Simulation summary

1. B2 HfRu: PBEsol Debye temperature from elastic wave velocities 355.9 K
2. zincblende aluminum antimonide, (001) in-plane biaxial strain of +4.5%: PBEsol volume 30 Å3/atom; vs observed: unstrained AlSb (F-43m): volume = 28.86 Å³/atom (diffraction)
3. K4CdP2 (space group R-3m, no. 166): LDA volume 33 Å3/atom
4. D022 titanium trialuminide (space group I4/mmm, no. 139), under uniaxial strain of +0.8% in the [001] direction: PBEsol (remark: without LO-TO splitting) highest Γ-point phonon frequency 351 cm^-1
5. altaite (lead telluride): PBE0@PBE calculated lowest direct bandgap 1.525 eV; vs observed: smallest direct gap = 0.32 eV (rocksalt, 300 K, direct)
6. hexagonal lanthanum oxysulfide: PET-OMAD-S (machine-learned potential) (remark: without LO-TO splitting) highest Γ-point phonon frequency 328 cm^-1
7. hcp silver, (0001) in-plane biaxial strain of +0.5%: EAM (force field) total energy per atom referenced to zero strain 0.511 meV atom⁻¹, half-trace of the in-plane stress tensor (compression negative) 0.943 GPa
8. VNbC2 (space group P-6m2, no. 187): r2SCAN (remark: without LO-TO splitting) highest Γ-point phonon frequency 755 cm^-1
9. Ta2MoN3 (space group P-62m): PBEsol mass density 12.55 g/cm³, nearest-neighbor distance averaged over all atoms 2.051 Å, a 5.146 Å, length of lattice vector c 2.883 Å, average Mo-site bond length (3 nearest neighbors) 2.004 Å
10. tetragonal diplatinum silicide, under an applied pressure of 5 GPa: PBEsol volume 15 Å3/atom; vs observed: Pt2Si (I4/mmm) at ambient pressure: volume = 15.49 Å³/atom (diffraction)
11. InAlPAs (space group Pmm2, no. 25), (001) in-plane biaxial strain of -1.5%: PBEsol electron effective mass m* 0.30 m_0
12. CdCl2-type cadmium bromide: r2SCAN+D3(BJ) calculated bandgap 3.3 eV; vs observed: band gap = 4.5 eV